Computed values

Compound; Symmetry; Theory; Compression modulus [GPa]; experimental value
MgNi2Al; Fm-3m; r2SCAN meta-GGA; 136; -
CaCuO2; Cmmm; SevenNet-l3i5 (machine-learned potential); 109; CaCuO2 (P4/mmm): bulk modulus 96 GPa